Simulation summary

* MgCu2SiSe4 in Pmn21, +4.5% biaxial strain in the (010) plane: r2SCAN cell volume per atom 23.1 Å³/atom [experiment: unstrained MgCu2SiSe4 (Pmn21): volume = 21.98 Å³/atom (293 K, diffraction)]
* ZnAu$_{6}$V in P4/mmm: r2SCAN DOS within ~0.4 eV of E$_{F}$ 0.554 states/eV per atom, highest spin magnetic moment among all atomic sites 2.646 Bohr magnetons
* Hg$_{3}$MgTe$_{4}$ in P$\bar{4}$3m: LDA ΔE$_{f}$ -0.30 eV per atom
* MoZr$_{5}$Si$_{4}$ in P4/m: PBEsol power reflection coefficient at 589 nm 52.04 %, n(589 nm) 3.376, optical constant k at λ = 589 nm 3.001, n(193 nm) 2.052, optical constant k at λ = 193 nm 2.520
* AuC2N3 in Cmcm: LAK (remark: doubtful) m$_{h}$* (harmonic average over directions) 0.803 m_0
* AlNb$_{2}$C in P6$_{3}$/mmc, on the lattice of Zr2AlC: SevenNet-0 (machine-learned potential) Voigt–Reuss–Hill shear modulus 30.81 GPa, VRH Young's modulus 80.78 GPa, elastic modulus C$_{11}$ 125.1 GPa, elastic modulus C$_{12}$ 40.12 GPa, elastic modulus C$_{13}$ 45.13 GPa, elastic modulus C$_{33}$ 131.3 GPa [experiment: unstrained AlNb2C (P63/mmc): shear modulus = 117 GPa (polycrystal, ultrasonic speeds of sound), Young's modulus = 286 GPa]
* LiAs$_{3}$O$_{8}$ in C2/m, +3% biaxial strain in the (001) plane, other dimensions held: r2SCAN ⟨d$_{NN}$⟩ 1.735 angstrom, min. O–1NN distance 1.625 angstrom, longest O bond length in the first coordination shell 1.875 angstrom
* NaF$_{5}$ in I4$_{1}$/amd, at 20 GPa: r2SCAN calculated energy band gap 1.15 eV